Computed values

LiYbW<sub>2</sub>O<sub>8</sub> (space group #13) by r2SCAN+D3 -> calculated electronic band gap 0.92 eV
chalcopyrite CdGeP2 (space group I-42d), on the r2SCAN structure by HSE06, changed by as much as spin-orbit coupling changes the semilocal one -> calculated electronic band gap 1.67 eV [measured: band gap = 1.8 eV]
dicesium tin hexaiodide (Cs<sub>2</sub>SnI<sub>6</sub>) (space group #225) by r2SCAN0 -> calculated electronic band gap 1.90 eV
cubic perovskite calcium titanium trioxide by B3LYP -> calculated electronic band gap 3.68 eV [measured: CaTiO3 (perovskite, Pnma): band gap = 3.49 eV (commercial sample)]
Tl<sub>2</sub>SnS<sub>3</sub> (space group #12) by optB86b-vdW -> calculated electronic band gap 0.75 eV [measured: band gap = 1.44 eV (indirect)]
spinel zinc iron oxide (space group #227) by GGA-PBE -> calculated electronic band gap 0.36 eV [measured: band gap = 1.9 eV (spinel)]
La<sub>3</sub>CuO<sub>2</sub>S<sub>3</sub> (space group #62) by B3LYP -> calculated electronic band gap 2.41 eV
antimony arsenide (SbAs) (space group #160) by MS2 -> calculated electronic band gap 0.00 eV [measured: band gap = 0 eV (metallic, no gap)]
ceria (CeO2) (space group Fm-3m), on the r2SCAN structure by LC-ωPBE -> calculated electronic band gap 8.67 eV [measured: band gap = 3.2 eV (bulk)]
thallium gallium ditelluride (TlGaTe<sub>2</sub>) (space group #140) by r2SCAN+rVV10, corrected for spin-orbit coupling -> calculated electronic band gap 0.55 eV [measured: band gap = 0.84 eV (thermal gap from electrical transport)]
rutile manganous fluoride by HSEsol -> calculated electronic band gap 4.64 eV [measured: band gap = 9.0 eV (rutile)]
lorandite (TlAsS<sub>2</sub>) by r2SCAN0 -> calculated electronic band gap 3.28 eV [measured: band gap = 1.8 eV (lorandite)]